DFT results

half-Heusler ScNiSb (F-43m); PBEsol; polycrystalline shear modulus in the Voigt-Reuss-Hill approximation: 72.45 GPa; Hill-averaged Young's modulus: 179.6 GPa; elastic constant C<sub>11</sub>: 216.8 GPa; elastic constant C<sub>12</sub>: 63.62 GPa; elastic constant C<sub>44</sub>: 69.83 GPa
MoB (I41/amd); PET-OMAD-S (machine-learned potential); polycrystalline shear modulus in the Voigt-Reuss-Hill approximation: 175.3 GPa; Hill-averaged Young's modulus: 435.9 GPa; elastic constant C<sub>11</sub>: 485.9 GPa; elastic constant C<sub>12</sub>: 182.0 GPa; elastic constant C<sub>13</sub>: 182.1 GPa; elastic constant C<sub>33</sub>: 480.7 GPa [observed: Young's modulus 345 GPa (α, 298 K)]
Ir2N (Fm-3m); MACE-MPA-0 (machine-learned potential) (remark: doubtful: the cell is unstable against strain in DFT); polycrystalline shear modulus in the Voigt-Reuss-Hill approximation: 90.76 GPa; Hill-averaged Young's modulus: 250.3 GPa; elastic constant C<sub>11</sub>: 730.7 GPa; elastic constant C<sub>12</sub>: 151.7 GPa; elastic constant C<sub>44</sub>: 30.46 GPa; VRH Poisson's ratio: 0.379
cubic perovskite CsCdF3 (Pm-3m); PBEsol; polycrystalline shear modulus in the Voigt-Reuss-Hill approximation: 25.86 GPa; Hill-averaged Young's modulus: 68.16 GPa; elastic constant C<sub>11</sub>: 110.7 GPa; elastic constant C<sub>12</sub>: 38.24 GPa; elastic constant C<sub>44</sub>: 20.57 GPa [observed: shear modulus 28.04 GPa (perovskite (cubic), 298 K, Hill average from single-crystal constants, ultrasonic pulse), C11 107.8 GPa (elastic wave velocities), C12 40.5 GPa (elastic wave velocities), C44 25 GPa (elastic wave velocities)]
TlSbTe2 (R-3m); PET-OMAD-S (machine-learned potential); polycrystalline shear modulus in the Voigt-Reuss-Hill approximation: 17.70 GPa; Hill-averaged Young's modulus: 45.16 GPa; elastic constant C<sub>11</sub>: 62.65 GPa; elastic constant C<sub>12</sub>: 19.45 GPa; elastic constant C<sub>13</sub>: 26.01 GPa; elastic constant C<sub>33</sub>: 38.82 GPa
K4H3Br (Pm-3m); PET-OMAD-S (machine-learned potential); polycrystalline shear modulus in the Voigt-Reuss-Hill approximation: 9.41 GPa; Hill-averaged Young's modulus: 23.52 GPa; maximum phonon frequency at Γ (simulation cell): 515.7 cm^-1; KBr–KH mixing energy (Fm-3m endmembers as reference): 57.39 meV per atom; VRH Poisson's ratio: 0.249; speed of sound (longitudinal, polycrystalline): 3.992 km s⁻¹
Au (Fm-3m); PET-OMAD-S (machine-learned potential); polycrystalline shear modulus in the Voigt-Reuss-Hill approximation: 17.57 GPa; Hill-averaged Young's modulus: 50.86 GPa; elastic constant C<sub>11</sub>: 176.6 GPa; elastic constant C<sub>12</sub>: 152.9 GPa; elastic constant C<sub>44</sub>: 22.94 GPa; maximum phonon frequency at Γ (simulation cell): 145.1 cm^-1 [observed: shear modulus 28.2 GPa (polycrystal), Young's modulus 78.5 GPa (fcc, hard-drawn metal), C11 192.9 GPa (fcc, single crystal, 298 K, adiabatic), C12 163.1 GPa (single crystal, 300 K, adiabatic), C44 42 GPa (fcc)]
cubic KZnF<sub>3</sub>; PET-OMAD-S (machine-learned potential); polycrystalline shear modulus in the Voigt-Reuss-Hill approximation: 36.27 GPa; Hill-averaged Young's modulus: 94.01 GPa; elastic constant C<sub>11</sub>: 134.1 GPa; elastic constant C<sub>12</sub>: 48.13 GPa; elastic constant C<sub>44</sub>: 32.36 GPa; VRH Poisson's ratio: 0.296 [observed: shear modulus 39.2 GPa (cubic perovskite, 295 K, Hill average of measured single-crystal elastic constants, ultrasonic pulse), C11 134.5 GPa, C12 52.7 GPa, C44 38.1 GPa, Poisson's ratio 0.289 (cubic perovskite, 295 K, Hill average of measured single-crystal elastic constants, ultrasonic pulse)]
cubic BAs (F-43m); PBE; polycrystalline shear modulus in the Voigt-Reuss-Hill approximation: 124.9 GPa; Hill-averaged Young's modulus: 284.9 GPa; elastic constant C<sub>11</sub>: 266.4 GPa; elastic constant C<sub>12</sub>: 64.72 GPa; elastic constant C<sub>44</sub>: 144.2 GPa [observed: shear modulus 128 GPa (zincblende, single crystal, averaged), Young's modulus 388 GPa (cubic, single crystal), C11 285 GPa (zinc blende, single crystal, surface acoustic waves and picosecond ultrasonics), C12 79.5 GPa (zinc blende, single crystal, from C11 and literature bulk modulus), C44 173 GPa (single crystal, 295 K, picosecond interferometry)]
rock salt RbBr; PBEsol; polycrystalline shear modulus in the Voigt-Reuss-Hill approximation: 6.95 GPa; Hill-averaged Young's modulus: 17.89 GPa; elastic constant C<sub>11</sub>: 33.57 GPa; elastic constant C<sub>12</sub>: 4.17 GPa; elastic constant C<sub>44</sub>: 3.99 GPa [observed: shear modulus 6.46 GPa, Young's modulus 16.71 GPa (NaCl structure, polycrystal, 298 K, Voigt-Reuss-Hill average of single-crystal constants, from single-crystal elastic constants), C11 31.7 GPa (single crystal, 298 K, adiabatic), C12 4.74 GPa (NaCl structure, single crystal, 4.2 K, adiabatic), C44 3.76 GPa (300 K)]
ScB<sub>2</sub> (P6/mmm), on the lattice of YB2; PET-OMAD-S (machine-learned potential); polycrystalline shear modulus in the Voigt-Reuss-Hill approximation: 116.5 GPa; Hill-averaged Young's modulus: 242.7 GPa; elastic constant C<sub>11</sub>: 306.1 GPa; elastic constant C<sub>12</sub>: 5.70 GPa; elastic constant C<sub>13</sub>: -2.55 GPa; elastic constant C<sub>33</sub>: 199.5 GPa [observed: unstrained ScB2 (P6/mmm): Young's modulus 480 GPa (experiment quoted from Levchenko et al.)]
RuPd (P4/mmm); PET-OMAD-S (machine-learned potential); polycrystalline shear modulus in the Voigt-Reuss-Hill approximation: 127.7 GPa; Hill-averaged Young's modulus: 329.5 GPa; maximum phonon frequency at Γ (simulation cell): 232.7 cm^-1; VRH Poisson's ratio: 0.290; speed of sound (longitudinal, polycrystalline): 5.905 km s⁻¹; transverse elastic wave velocity in the polycrystal: 3.209 km s⁻¹
rock-salt TiN (Fm-3m); PET-OMAD-S (machine-learned potential); polycrystalline shear modulus in the Voigt-Reuss-Hill approximation: 166.3 GPa; Hill-averaged Young's modulus: 417.1 GPa; elastic constant C<sub>11</sub>: 594.8 GPa; elastic constant C<sub>12</sub>: 126.8 GPa; elastic constant C<sub>44</sub>: 131.9 GPa; maximum phonon frequency at Γ (simulation cell): 575.6 cm^-1 [observed: shear modulus 176.2 GPa, Young's modulus 440 GPa, C11 625 GPa (cubic), C12 165 GPa (cubic), C44 163 GPa (cubic)]
GeSSe (P3m1), -1% uniaxial strain along [0001]; PBE+D3(BJ); polycrystalline shear modulus in the Voigt-Reuss-Hill approximation: 22.27 GPa; Hill-averaged Young's modulus: 56.61 GPa; elastic constant C<sub>11</sub>: 125.5 GPa; elastic constant C<sub>12</sub>: 42.53 GPa; elastic constant C<sub>13</sub>: 20.50 GPa; elastic constant C<sub>33</sub>: 34.63 GPa
zircon (ZrSiO<sub>4</sub>); PET-OMAD-S (machine-learned potential); polycrystalline shear modulus in the Voigt-Reuss-Hill approximation: 99.40 GPa; Hill-averaged Young's modulus: 257.9 GPa; elastic constant C<sub>11</sub>: 389.8 GPa; elastic constant C<sub>12</sub>: 63.05 GPa; elastic constant C<sub>13</sub>: 144.3 GPa; elastic constant C<sub>33</sub>: 448.8 GPa [observed: shear modulus 109 GPa (zircon, single crystal, 298 K, isotropic average, nonmetamict), Young's modulus 207 GPa (zircon, ceramic, sintered, 5-15% porosity), C11 431.4 GPa (zircon, 293 K, resonant ultrasound spectroscopy), C12 70.3 GPa (ultrasonic pulse superposition and phase comparison), C13 149.5 GPa (zircon, single crystal), C33 489.3 GPa (zircon, single crystal, 298 K, nonmetamict)]
3C-SiC (F-43m), at 5 GPa; PBEsol; polycrystalline shear modulus in the Voigt-Reuss-Hill approximation: 191.9 GPa; Hill-averaged Young's modulus: 454.7 GPa; elastic constant C<sub>11</sub>: 409.1 GPa; elastic constant C<sub>12</sub>: 155.6 GPa; elastic constant C<sub>44</sub>: 253.5 GPa [observed: SiC (3C, F-43m) at ambient pressure: C11 395 GPa (single crystal); SiC (zinc blende (3C, beta), F-43m) at ambient pressure: shear modulus 192 GPa (quoted earlier experiment); SiC (β, F-43m) at ambient pressure: Young's modulus 420 GPa, C12 142 GPa (single crystal, 298 K), C44 256 GPa (single crystal, 298 K)]
GaBNAs (P-6m2); PET-OMAD-S+D3(BJ) (machine-learned potential); polycrystalline shear modulus in the Voigt-Reuss-Hill approximation: 34.90 GPa; Hill-averaged Young's modulus: 91.54 GPa; elastic constant C<sub>11</sub>: 376.3 GPa; elastic constant C<sub>12</sub>: 152.0 GPa; elastic constant C<sub>13</sub>: 6.00 GPa; elastic constant C<sub>33</sub>: 41.28 GPa
B3 BeSe, at 8 GPa; LDA; polycrystalline shear modulus in the Voigt-Reuss-Hill approximation: 61.61 GPa; Hill-averaged Young's modulus: 156.5 GPa; elastic constant C<sub>11</sub>: 170.0 GPa; elastic constant C<sub>12</sub>: 85.42 GPa; elastic constant C<sub>44</sub>: 79.30 GPa
B<sub>2</sub>NAs (P-4m2); PBEsol; polycrystalline shear modulus in the Voigt-Reuss-Hill approximation: 174.1 GPa; Hill-averaged Young's modulus: 407.7 GPa; elastic constant C<sub>11</sub>: 438.6 GPa; elastic constant C<sub>12</sub>: 55.24 GPa; elastic constant C<sub>13</sub>: 106.8 GPa; elastic constant C<sub>33</sub>: 446.3 GPa
O3-NaRhO<sub>2</sub>, +1% biaxial strain in the (11-20) plane; PBEsol; polycrystalline shear modulus in the Voigt-Reuss-Hill approximation: 66.69 GPa; Hill-averaged Young's modulus: 169.1 GPa; strain energy: 1.483 meV per atom; mean in-plane stress (negative in compression): 2.411 GPa; VRH Poisson's ratio: 0.268
LiF (Fm-3m); PBEsol; polycrystalline shear modulus in the Voigt-Reuss-Hill approximation: 53.79 GPa; Hill-averaged Young's modulus: 130.1 GPa; elastic constant C<sub>11</sub>: 133.0 GPa; elastic constant C<sub>12</sub>: 45.45 GPa; elastic constant C<sub>44</sub>: 61.75 GPa [observed: shear modulus 45 GPa, Young's modulus 112 GPa, C11 111.2 GPa (300 K), C12 42 GPa (single crystal, 300 K), C44 63.5 GPa (cubic, single crystal, 298 K)]
O3-NaScO<sub>2</sub> (R-3m); PET-OMAD-S (machine-learned potential); polycrystalline shear modulus in the Voigt-Reuss-Hill approximation: 72.60 GPa; Hill-averaged Young's modulus: 176.9 GPa; elastic constant C<sub>11</sub>: 268.2 GPa; elastic constant C<sub>12</sub>: 67.16 GPa; elastic constant C<sub>13</sub>: 33.89 GPa; elastic constant C<sub>33</sub>: 168.5 GPa
GaInBP<sub>3</sub> (P3m1); PET-OMAD-S (machine-learned potential); polycrystalline shear modulus in the Voigt-Reuss-Hill approximation: 35.06 GPa; Hill-averaged Young's modulus: 92.47 GPa; elastic constant C<sub>11</sub>: 130.3 GPa; elastic constant C<sub>12</sub>: 50.78 GPa; elastic constant C<sub>13</sub>: 53.91 GPa; elastic constant C<sub>33</sub>: 202.6 GPa
Pt4TeS3 (I-42m); PET-OMAD-S (machine-learned potential); polycrystalline shear modulus in the Voigt-Reuss-Hill approximation: 20.18 GPa; Hill-averaged Young's modulus: 57.17 GPa; maximum phonon frequency at Γ (simulation cell): 410.0 cm^-1; VRH Poisson's ratio: 0.416
Mg<sub>8</sub>Si<sub>3</sub>Ge (Pm-3m); PET-OMAD-S (machine-learned potential); polycrystalline shear modulus in the Voigt-Reuss-Hill approximation: 39.97 GPa; Hill-averaged Young's modulus: 95.23 GPa; maximum phonon frequency at Γ (simulation cell): 317.2 cm^-1; Mg<sub>2</sub>Si–Mg<sub>2</sub>Ge mixing energy (Fm-3m endmembers as reference): 0.327 meV per atom; VRH Poisson's ratio: 0.191; speed of sound (longitudinal, polycrystalline): 6.749 km s⁻¹
diamond-cubic Ge (Fd-3m); PET-OMAD-S (machine-learned potential); polycrystalline shear modulus in the Voigt-Reuss-Hill approximation: 39.44 GPa; Hill-averaged Young's modulus: 97.97 GPa; elastic constant C<sub>11</sub>: 101.6 GPa; elastic constant C<sub>12</sub>: 44.10 GPa; elastic constant C<sub>44</sub>: 48.73 GPa; VRH Poisson's ratio: 0.242 [observed: shear modulus 56.46 GPa, Young's modulus 131.6 GPa (isotropic aggregate from single-crystal data), C11 128.35 GPa (single crystal, 298 K), C12 48.23 GPa (single crystal, 298 K), C44 66.7 GPa (diamond, 298 K), Poisson's ratio 0.278 (cubic)]
SrFI (P4/nmm); PBEsol; polycrystalline shear modulus in the Voigt-Reuss-Hill approximation: 13.86 GPa; Hill-averaged Young's modulus: 33.32 GPa; elastic constant C<sub>11</sub>: 65.79 GPa; elastic constant C<sub>12</sub>: 11.94 GPa; elastic constant C<sub>13</sub>: 12.65 GPa
PbAg<sub>2</sub>S<sub>2</sub> (P-3m1); PBEsol; polycrystalline shear modulus in the Voigt-Reuss-Hill approximation: 21.74 GPa; Hill-averaged Young's modulus: 59.18 GPa; elastic constant C<sub>11</sub>: 100.1 GPa; elastic constant C<sub>12</sub>: 58.32 GPa; elastic constant C<sub>13</sub>: 55.81 GPa; elastic constant C<sub>33</sub>: 98.64 GPa
Zn<sub>3</sub>HgTe<sub>4</sub> (P-43m); PBEsol; polycrystalline shear modulus in the Voigt-Reuss-Hill approximation: 20.40 GPa; Hill-averaged Young's modulus: 53.60 GPa; maximum phonon frequency at Γ (simulation cell): 176.3 cm^-1; ZnTe–HgTe mixing energy (F-43m endmembers as reference): 10.11 meV per atom; VRH Poisson's ratio: 0.314; speed of sound (longitudinal, polycrystalline): 3.430 km s⁻¹
CsK<sub>3</sub>F<sub>4</sub> (Pm-3m); PET-OMAD-S (machine-learned potential); polycrystalline shear modulus in the Voigt-Reuss-Hill approximation: 14.23 GPa; Hill-averaged Young's modulus: 36.52 GPa; maximum phonon frequency at Γ (simulation cell): 233.6 cm^-1; CsF–KF mixing energy (Fm-3m endmembers as reference): 43.13 meV per atom; VRH Poisson's ratio: 0.283; speed of sound (longitudinal, polycrystalline): 3.837 km s⁻¹
rock salt RbF; PET-OMAD-S (machine-learned potential); polycrystalline shear modulus in the Voigt-Reuss-Hill approximation: 14.91 GPa; Hill-averaged Young's modulus: 38.10 GPa; elastic constant C<sub>11</sub>: 58.90 GPa; elastic constant C<sub>12</sub>: 13.38 GPa; elastic constant C<sub>44</sub>: 11.16 GPa; VRH Poisson's ratio: 0.278 [observed: shear modulus 12.7 GPa, Young's modulus 33.35 GPa (NaCl structure, polycrystal, 298 K, Voigt-Reuss-Hill average of single-crystal constants, from single-crystal elastic constants), C11 55.09 GPa (NaCl type, single crystal, 300 K), C12 12.5 GPa (rock salt, single crystal), C44 9.25 GPa (rocksalt), Poisson's ratio 0.276 (298.15 K)]
TiSiO4 (F-43m); PBEsol; polycrystalline shear modulus in the Voigt-Reuss-Hill approximation: 25.58 GPa; Hill-averaged Young's modulus: 71.49 GPa; VRH Poisson's ratio: 0.397; speed of sound (longitudinal, polycrystalline): 8.935 km s⁻¹; transverse elastic wave velocity in the polycrystal: 3.689 km s⁻¹